Compound, Space group, Case, Method, Result, measured
thallous nitrite, "P3₁21, #152", -, DFT-PBEsol, average volume per atom 16.0 A^3/atom, -
Dy₂SiTe, "I4₁/amd, #141", -, DFT-r2SCAN, average volume per atom 27.2 A^3/atom, -
CoNi₂Te₂, "P2₁/m, #11", -, DFT-PBE, magnetic moment 0.26 μ_B/atom, -
PdRh, "P6₃/mmc, #194", non-spin-polarized, DFT-r2SCAN, formation energy per atom 0.11 eV/atom, -
ReNiBi₂AcO₉, "P2₁, #4", -, r2SCAN+U, crystal density 8.80 g/cm³; E_hull (compound itself excluded from the hull) 16 meV per atom, -
NiBaSb₂O₆, "R3, #146", -, r2SCAN+U, largest local moment 1.69 Bohr magnetons; Js 0.00 T; energetic preference for ferromagnetism over the lowest-lying alternative ordering -10 meV per magnetic atom, -
magnesium gallium sulfide, "I-4, #82", -, r2SCAN+rVV10, electron band mass 0.31 mₑ, -
La2Ni2In, P4/mbm, -, DFT-r2SCAN, formation energy per atom -0.44 eV/atom, -
Ru2SiTe4, Fd-3m, -, DFT-r2SCAN, formation energy per atom -0.03 eV/atom, -
Ag₂CsF₇, "Cmce, #64", -, DFT-r2SCAN, crystal density 4.89 g/cm³; E_hull (compound itself excluded from the hull) 93 meV per atom; cohesive energy (E_coh) 2.79 eV/atom, -
MoGaO₃, "R-3, #148", -, r2SCAN+U+rVV10, crystal density 6.61 g/cm³; E_hull (compound itself excluded from the hull) 11 meV per atom, -
orpiment (arsenious sulfide), "P2₁/c, #14", -, an optimally tuned hybrid with spin-orbit coupling, theoretical Eg 2.94 eV, "band gap 2.7 eV (monoclinic alpha (orpiment), optical absorption)"
Mn₃NaO₆, "P1, #1", -, DFT-r2SCAN, largest local moment 3.91 Bohr magnetons; Js 0.53 T; energetic preference for ferromagnetism over the lowest-lying alternative ordering -23 meV per magnetic atom, -
HAsOI₂, "P-1, #2", -, r2SCAN+D4, crystal density 4.17 g/cm³; E_hull (compound itself excluded from the hull) 61 meV per atom, -
Ti2ReFe, Fm-3m, -, DFT-r2SCAN, theoretical Eg 0.00 eV, -
LaC₉, "P6/mmm, #191", -, DFT-r2SCAN, formation energy per atom -0.06 eV/atom, -